First-principles data

Compound; Space group; System; Functional; Remark; Result; lab value
Cu1 Ir1 Nb1 Ru1; No. 47; -; GGA-PBEsol; -; calculated E_gap 0.00 eV; -
L21 MnCu₂Al; -; -; HISS; -; calculated E_gap 0.00 eV; band gap = 0 eV (Heusler, metallic, no gap)
Ag2ZrCl6; R-3; +1% biaxial strain in the (0001) plane; rVV10; -; "strain energy per atom 0.595 meV per atom; avg. in-plane stress (+ = tension) 0.359 GPa"; -
Mn3ZnC; Pm-3m; -2.4% biaxial strain in the (110) plane; MACE-MPA-0 (machine-learned potential); -; minimum optical phonon frequency ω_min at the Γ point (imaginary modes negative) 121.8 cm-1; -
Cd1 Cl6 K1 Tl1; No. 149; -; PET-MAD-S 1.6 (machine-learned potential); -; bulk elastic modulus 16 GPa; -
Al3 Nb1 O7; No. 63; -; B3LYP; -; average volume per atom 12.7 Å³/atom; -
C4 Ca2 N4 S1 Se3; No. 1; -; r²SCAN; doubtful; harmonic mean of the directional hole effective masses 1.488 m₀; -
ZrTi2GeO8; I-4; -; MACE-MPA-0 (machine-learned potential); -; average volume per atom 10.4 Å³/atom; -
Al1 Mn1 Si1; No. 107; -; LDA; doubtful; electron effective mass m* 1.11 m₀; -
Cs2 I4 Pb1; No. 12; -; MACE-MPA-0 (machine-learned potential); -; bulk elastic modulus 12 GPa; -
LaGe2TaO8; I-4m2; -; PET-OMat-S (machine-learned potential); without LO-TO splitting; highest phonon wavenumber at q = 0 (without LO–TO splitting) 839 cm-1; -
Al1 Ga1 In2 P4; No. 6; -2% uniaxial strain along [010]; SCAN+rVV10; -; "strain energy per atom 3.732 meV per atom; uniaxial stress (+ tensile, − compressive) -2.605 GPa"; -
Ag1 Ni1 Sn1; No. 139; -; HSE12s; -; electronic density of states near the Fermi level (within about 0.2 eV) 0.465 states/eV per atom; -
Au1 W5; No. 65; -; r2SCAN+SOC; -; average volume per atom 16.1 Å³/atom; -
NbVAu2; P4/mmm; -; PET-OMat-S (machine-learned potential); -; bulk elastic modulus 157 GPa; -
NiAs-type SnCu; No. 194; +1.5% shear strain between [0001] and [11-20]; PET-OMAD-S (machine-learned potential); without LO-TO splitting; highest phonon wavenumber at q = 0 (without LO–TO splitting) 232 cm-1; -
α-AgGaO2; R-3m; +3% uniaxial strain along [1-100]; M05-2X; -; calculated minimum direct band gap 7.249 eV; unstrained AgGaO2 (β, cristobalite structure, Pna21): band gap = 2.18 eV
Al1 Co3 W2; No. 65; -3.6% biaxial strain in the (001) plane; PET-OMat-S (machine-learned potential); -; average volume per atom 12.3 Å³/atom; -
2H-YCuO₂; -; +1.6% uniaxial strain along [0001]; r²SCAN; doubtful: two programs disagree under PBEsol; optical anisotropy Δn (n_e − n_o) -0.143; -
Mg4IrPtIn2; P-6m2; -; HSE06; -; electronic density of states near the Fermi level (within about 0.2 eV) 0.453 states/eV per atom; -
CaBiO3; R3; at 10 GPa; r2SCAN+D3(BJ)-ATM; -; calculated minimum direct band gap 2.783 eV; -
YZrPb; P4/nmm; -; r²SCAN; -; "unit-cell parameter a 4.399 Å; cell parameter along the c axis 8.336 Å; mass density 7.975 g/cc; mean NN distance 3.142 Å; Pb–neighbour distance averaged over the 9 closest atoms 3.169 Å"; -
Ba4Hg; I4/m; on the lattice of Ba4Zn; GGA-PBEsol; -; electronic density of states near the Fermi level (within about 0.2 eV) 1.207 states/eV per atom; -
Al1 In3 P3 Sb1; No. 6; -2.4% uniaxial strain along [100]; GGA-PBEsol; without LO-TO splitting; highest phonon wavenumber at q = 0 (without LO–TO splitting) 418 cm-1; -
GaAlSTeSe; P1; -; GGA-PBEsol; -; calculated E_gap 1.84 eV; -
Ag1 Cu1 F6; No. 149; -; r²SCAN; -; largest atomic spin magnetic moment 1.058 μB; -
Ta3V; P2/m; -; r²SCAN; -; "electron-phonon coupling strength λ 1.275; electron mean free path λ (300 K) 2.085 nm"; -
N1 Ta1 Zr3; No. 221; -; r²SCAN; -; "electronic density of states near the Fermi level (within about 0.2 eV) 0.584 states/eV per atom; Hill-averaged shear modulus G_H 87.27 GPa; Hill-averaged Young's modulus 222.0 GPa; C11 252.1 GPa; C12 117.2 GPa; C44 103.7 GPa"; -
Cu1 Pt2 Ta1; No. 47; -; HSE06; -; "polycrystalline transverse sound velocity 2.399 km/s; Debye temperature (elastic) 325.1 K"; -
Co1 Ga1 Mn2; No. 216; +3.6% biaxial strain in the (001) plane; GGA-PBEsol; doubtful; net magnetic moment μ 0.50 μB/atom; unstrained Co1 Ga1 Mn2 (F-43m): saturation moment per atom = 0.5125 μB (polycrystal, 5 K, SQUID VSM magnetisation)
Al1 B7 N4 P4; No. 156; -; HSE06; doubtful; calculated E_gap 0.44 eV; -
Cu3Au-type CrPt₃; -; +0.75% biaxial strain in the (110) plane; GGA-PBEsol; without LO-TO splitting; highest phonon wavenumber at q = 0 (without LO–TO splitting) 206 cm-1; -